Al2ZrO5 [Cmcm] (+3.38% shear strain between [100] and [001]) was studied in MACE-MPA-0 (machine-learned potential), where its strain energy equals 4.195 meV/atom and its τ equals 3.431 GPa.

LiLaBi2O7 [I-4m2] (+3.6% shear strain between [100] and [001]) was studied in LDA (remark: doubtful), where its average DOS within approximately ±0.4 eV of the Fermi level equals 0.116 states/eV per atom.

Within PET-OMat-S (machine-learned potential), HfNiSi [F-43m] (-2.25% biaxial strain in the (001) plane, other dimensions held) is found to have a strain energy of 20.54 meV/atom and a direction-averaged in-plane stress σ_ip (positive for tension) of -9.622 GPa.

Fe2Co3Ni3 [Pmmm] (-1.2% uniaxial strain along [100]) was studied in PET-OMat-S (machine-learned potential), where its strain energy equals 0.546 meV/atom and its tension-positive uniaxial stress equals -1.330 GPa.

Hf2ZrNbSe8 [P-3m1] was studied in PBE+D3(BJ), where its average DOS within approximately ±0.4 eV of the Fermi level equals 0.269 states/eV per atom.

Within PBE, InGa2PAs2 [P3m1] (-3.6% uniaxial strain along [1-100], other dimensions held) is found to have a strain energy of 11.21 meV/atom and a tension-positive uniaxial stress of -4.199 GPa.

Within PBE, rutile nickel difluoride [P42/mnm] (remark: not the ground state; doubtful: it includes the strain energy of another functional's geometry) is found to have a ΔH_f of -1.7 eV per atom. When it is measured, the formation enthalpy is -651 kJ/mol (298 K, thermochemical tables).

Within PET-OMat-S (machine-learned potential), In6AlAs4Sb3 [R3m] is found to have a ΔH_f of -0.2 eV per atom.